Computed values

At the r²SCAN level, Al6PAs2Sb3 (space group P3m1) (-0.75% biaxial strain in the (0001) plane) shows a computed lowest direct bandgap of 0.767 eV.
At the HISS level, Au2CrO2 (space group P-3m1) (-0.5% biaxial strain in the (0001) plane) (remark: doubtful) shows a density of states N(E) averaged over approximately E$_F$ ± 0.2 eV of 0.157 states/eV per atom.
According to r²SCAN, ScHfZr$_2$ (space group P4/mmm, #123) has an in-plane ρλ product of 8.320 10⁻¹⁶ Ω m² and an out-of-plane (c-axis) ρλ product of 9.465 10⁻¹⁶ Ω m².
According to r2SCAN+D3(BJ), Ga$_2$GeTe (space group I$\bar{4}$2d, #122) has a cell volume per atom of 26 Å³/atom.
At the PBEsol level, Pb4SnSe5 (space group C2/m) shows an E$_{form}$ of -0.5 eV per atom.
According to r²SCAN, SrSnZnSb$_2$ (space group Cmc2$_1$, #36) (remark: doubtful: it relaxed to a cell whose proportions differ from the given one's by over 8%) has a computed bandgap energy of 0.0 eV.
At the PBEsol level, ZrV$_3$C$_4$ (space group Pm$\bar{3}$m, #221) shows an E$_{form}$ of -0.5 eV per atom.
At the optB86b-vdW level, Zr$_2$PdNi$_3$Al$_2$ (space group P3m1, #156) shows a density of states N(E) averaged over approximately E$_F$ ± 0.2 eV of 0.679 states/eV per atom.
At the rVV10 level, Ca3GeO5 (space group P-43m) shows a conduction-band effective mass of 0.41 m_e.
At the PBEsol level, ordered Na$_{0.5}$Li$_{0.5}$AuPbTe$_2$ (space group P2, #3) (-2% uniaxial strain parallel to [100]) shows an E$_{strain}$ of 0.972 meV atom⁻¹ and a uniaxial stress σ (positive in tension) of -0.511 GPa.
According to vdW-DF-cx, LaAu$_2$ZnGa (space group I$\bar{4}$m2, #119) (remark: doubtful: it relaxed to a cell whose proportions differ from the given one's by over 8%) has an E$_{form}$ of -0.6 eV per atom.
At the SOGGA level, Al$_4$NAs$_3$ (space group Pmm2, #25) (lattice parameters set to Ga$_4$NAs$_3$ values) shows a computed bandgap energy of 0.0 eV.
At the r²SCAN level, rhombohedral double perovskite Ba$_2$BiTaO$_6$ (-1% biaxial strain parallel to (10$\bar{1}$0)) shows a low-frequency dielectric constant of 91.
According to PET-MAD-S 1.6 (machine-learned potential), NaCu$_2$ (space group Fd$\bar{3}$m, #227) has an E$_{form}$ of 0.1 eV per atom.
According to r²SCAN, Ba$_2$CoGa (space group R3m, #160) has a cell volume per atom of 36 Å³/atom.
At the MACE-MPA-0 (machine-learned potential) level, LaCo$_2$BGe (space group I4mm, #107) shows a Hill-averaged shear modulus G$_H$ of 49.52 GPa, a Hill-averaged Young's modulus of 127.5 GPa, an elastic stiffness constant C$_{11}$ of 180.7 GPa, an elastic stiffness constant C$_{12}$ of 44.48 GPa, an elastic stiffness constant C$_{13}$ of 79.43 GPa and an elastic stiffness constant C$_{33}$ of 130.4 GPa.
According to r2SCAN+rVV10, ZnSc$_4$As$_4$S (space group R3m, #160) has an E$_{form}$ of -1.0 eV per atom.
According to PBEsol, CaZrO$_3$ (space group Cmcm, #63) has an E$_{form}$ of -3.3 eV per atom. As measured, CaZrO3 (Pnma) has a formation enthalpy of -1767 kJ/mol, or -3.662 eV/atom (298 K, Kubaschewski's thermochemical tables).
According to SevenNet-l3i5 (machine-learned potential), Ga5Al2As4Sb3 (space group R3m) has an E$_{form}$ of -0.3 eV per atom.
According to TASK, MnHgCl$_2$ (space group C2/m, #12) (biaxially strained by +2.4% in the (010) plane, cell otherwise fixed) has a net spin moment of 0.0 μB per atom.
According to GAM, Sc2Se2Te (space group Immm) has a bulk modulus B$_0$ of 38 GPa.
According to AM05, B1 ZnO (+0.75% biaxial strain parallel to (110)) has a computed lowest direct bandgap of 2.234 eV. As measured, unstrained ZnO (hexagonal, P63mc) has a band gap of 3.3 eV.
According to LC-ωPBE, NaSe (space group C2/m, #12) (lattice parameters set to NaS values) has a computed lowest direct bandgap of 7.073 eV.
At the r²SCAN level, ordered K$_{0.25}$Rb$_{0.75}$IBr$_{0.5}$Cl$_{0.5}$ (space group P1, #1) shows a bulk modulus B$_0$ of 10 GPa.
At the PET-OMAD-S (machine-learned potential) level, MgBeSi2As4 (space group I-4) shows an E$_{form}$ of -0.2 eV per atom.
According to BLYP, YAlF$_6$ (space group Fm$\bar{3}$m, #225) (-3% biaxial strain parallel to (001)) has an E$_{strain}$ of 24.33 meV atom⁻¹ and a mean in-plane stress σ$_∥$ (positive = tensile) of -8.539 GPa.
According to LDA, Al$_2$SnO$_5$ (space group Cmcm, #63) has a conduction-band effective mass of 0.38 m_e.
At the r2SCAN+D3(BJ) level, WNbS$_2$Se$_2$ (space group P3m1, #156) shows a min. optical phonon freq. at Γ (imag. as negative) of 23.83 cm⁻¹.
According to MS-B86bl, ZrCoNiZn (space group F$\bar{4}$3m, #216) has a density of states N(E) averaged over approximately E$_F$ ± 0.2 eV of 0.840 states/eV per atom and an average Fermi velocity of 2.987 10⁵ m/s.
At the r2SCAN+D3(BJ) level, NaLiBeS$_2$ (space group Ima2, #46) (remark: doubtful: it includes the strain energy of another functional's geometry) shows an energy relative to the composition-weighted average of Na$_2$BeS$_2$ and Li$_2$BeS$_2$ in their Ibam forms of 24.63 meV atom⁻¹.
At the HSE06 level, Mg$_5$CdHfO$_8$ (space group Immm, #71) shows a computed bandgap energy of 4.9 eV.
According to DD-PBE0+SOC, InGaAlAs$_3$ (space group C222$_1$, #20) has a computed lowest direct bandgap of 1.014 eV.